Computed values

| compound | space group | case | method | computed band gap E_g [eV] | measured |
|---|---|---|---|---|---|
| MgHgC4N4S4 | I-4 | - | evGW@r2SCAN | 5.26 | - |
| Al₃InN₄ | R3m, no. 160 | - | TASK | 2.31 | - |
| Sr2SnS3Se | Ama2 | - | evGW0@r2SCAN | 3.96 | - |
| Ag₃CuNb₈ | I4mm, no. 107 | - | r²SCAN | 0.00 | - |
| In₂SSe₂ | Cm, no. 8 | - | HSEsol | 1.04 | - |
| Sn₂Mo₆O | Fm3̄m, no. 225 | - | PBEsol+DMFT | 0.00 | - |
| Te₄As₃PI₄ | P3m1, no. 156 | +0.8% [11̄00] uniaxial strain | ωB97X | 4.78 | - |
| Ca2TeO | P4/mmm | - | WC | 1.35 | - |
| NbWS3Se | P3m1 | - | SCAN+rVV10 | 0.00 | - |
| LaCl₂I | R3̄m, no. 166 | - | rVV10 | 2.14 | - |
| MgMoTeO6 | P312 | - | HSE06 | 1.97 | - |
| wurtzite beryllium oxide | - | +2.4% [11̄00] uniaxial strain | mBJ | 9.40 | unstrained BeO (P63mc): band gap = 10.5 eV |
| Mo (molybdenum) | Ibam, no. 72 | - | r²SCAN | 0.00 | Mo (phase not stated): band gap = 0 eV (a metal, no gap) |
| Al₂CuAgTe₄ | I4̄2m, no. 121 | - | SCAN | 0.90 | - |
| Al4P3Sb | Pmm2 | - | LDA | 0.38 | - |
| Rh2O3(II)-type indium oxide | - | +1.5% [010] uniaxial strain | sX-LDA | 2.21 | unstrained In2O3 (Ia-3): band gap = 2.8 eV (indirect) |
| Ga₂SbTe₂Se₂ | Cm, no. 8 | - | HSE06 | 0.00 | - |
| ZnBa₃O₄ | R3̄c, no. 167 | - | evGW@r2SCAN | 3.89 | - |
| BiAlSe | P2₁/m, no. 11 | +1.2% [010] uniaxial strain | HSE06+D3(BJ) | 0.94 | - |
| Al₃In₂N₅ | I4̄m2, no. 119 | - | HSE06 | 2.25 | - |
| Mg₃La | P6₃/mmc, no. 194 | - | mBEEF | 0.00 | Mg3La (Fm-3m): band gap = 0 eV (a metal, no gap) |
| AgW₅ | Cmmm, no. 65 | -2% equibiaxial strain in (001) | HISS | 0.00 | - |
| GaAu₂Mn | Fm3̄m, no. 225 | - | HSE06 | 0.00 | - |
| In2PSb | R3m | at 1.5 GPa | r²SCAN | 0.00 | - |
| Si2C | I-4m2 | - | r²SCAN | 0.00 | - |
| NbScC₂ | R3̄m, no. 166 | with the lattice vectors of TiNbC₂ | HSE06 | 0.00 | - |
| Zr₂SiGeO₈ | I4̄, no. 82 | - | MS2 | 4.52 | - |
| Ag₃CuTi₂ | P6̄m2, no. 187 | +1.5% equibiaxial strain in (112̄0) | HSE06 | 0.00 | - |
| AlGaInP₃ | C222₁, no. 20 | with the lattice vectors of InGaAlAs₃ | LDA | 0.74 | - |
| Al₂Fe₇ | P3̄m1, no. 164 | (0001) plane strained biaxially by +3.6%, remaining dimensions unchanged | PBEsol+DMFT | 0.00 | - |
| ScBi2SbS6 | P1 | -2.4% uniaxial strain along [001] | HSE06 | 2.28 | - |
| Li3VO4 | C2/m | on the lattice of Li3TaO4 | HISS | 3.49 | unstrained Li3VO4 (Pmn21): optical gap = 3.87 eV (single crystal, UV-visible transmission edge) |